Computed values

Task: estimate the DFT (PBE) result for PbFCl (space group P63/mmc).
Answer: electron band mass 0.60 mₑ

Task: estimate the AM05 result for ordered Hf0.5Ti0.5B (space group P21/m).
Answer: mean density of states in a window of roughly ±0.2 eV centred on EF 0.508 states/eV per atom

Task: estimate the DFT (PBEsol) result for ordered PbS0.5Se0.5 (space group P4/mmm) (under uniaxial strain of +2% in the [001] direction).
Answer: unit-cell parameter a 4.240 angstrom, cell length c 6.122 angstrom, volumetric mass density 7.928 g/cm³, average nearest-neighbour interatomic distance 2.998 angstrom, distance from sulfur to the closest atom in its first coordination shell 2.998 angstrom and maximum first-shell bond length around sulfur 3.061 angstrom

Q: What does PBE+D3(BJ) give for MoSeS (space group P-6m2)?
A: The cell volume per atom is 18.5 Å3/atom.

Task: estimate the DFT (r2SCAN) result for wurtzite GaSb (space group P63mc) (-3% biaxial strain in the (10-10) plane).
Answer: cell volume per atom 27.6 Å3/atom

Task: estimate the DFT (r2SCAN) result for TiCrCN (space group Pmmm) (remark: doubtful: it includes the strain energy of another functional's geometry).
Answer: E_f -0.96 eV per atom

Q: What does MACE-MPA-0 (machine-learned potential) give for BaSrHf2O6 (space group P4/mmm) (-0.8% biaxial strain in the (001) plane)?
A: The cell volume per atom is 14.4 Å3/atom.

Task: estimate the PET-OMat-S (machine-learned potential) result for CaMnBi2 (space group P4/nmm) (remark: not the ground state).
Answer: cell volume per atom 27.9 Å3/atom
In the lab, CaMnBi2 (P4/nmm) shows a volume of 28.05 Å³/atom (diffraction).

Q: What does WC give for ordered Mg0.5Zn0.5O (space group P3m1) (+3% biaxial strain in (0001), no Poisson relaxation)?
A: The strain energy Es is 20.40 meV atom⁻¹ and the mean in-plane normal stress in the tension-positive convention is 8.508 GPa.

Task: estimate the MACE-MPA-0 (machine-learned potential) result for TiZrSr2O6 (space group P4/mmm).
Answer: Voigt–Reuss–Hill shear modulus 94.12 GPa, Hill Young's modulus EH 236.2 GPa, single-crystal elastic constant C11 286.9 GPa, single-crystal elastic constant C12 112.0 GPa, single-crystal elastic constant C13 85.93 GPa and single-crystal elastic constant C33 304.6 GPa

Task: estimate the DFT (r2SCAN) result for Nb2VCN2 (space group I4mm).
Answer: mean density of states in a window of roughly ±0.2 eV centred on EF 0.449 states/eV per atom, spin polarisation of the electronic states near the Fermi level 35.80 % and largest on-site spin moment 1.873 Bohr magnetons

Q: What does DFT (PBEsol) give for Ti2CrN3 (space group Immm) (+1.6% biaxial strain in the (001) plane)?
A: The magnetic moment per atom is 0.31 μ_B/atom.

Task: estimate the DFT (PBEsol) result for BiKF6 (space group P42/mcm) (remark: without LO-TO splitting).
Answer: highest-frequency Γ mode without LO–TO splitting 564 cm^-1

Q: What does PET-MAD-S 1.6 (machine-learned potential) give for a 2D sheet of TaAsCl (uniaxial ε = +1.6% along the shortest lattice translation)?
A: The lowest zone-center optical phonon frequency (negative if imaginary) is 131.4 cm^-1.

Task: estimate the DFT (PBE) result for ordered Ge1.5Si1.5N4 (space group R3) (under uniaxial strain of +0.5% in the [0001] direction).
Answer: cell volume per atom 10.7 Å3/atom

Task: estimate the HSE06@PBE result for NbTaO5 (space group Pmc21).
Answer: calculated band gap Eg 4.55 eV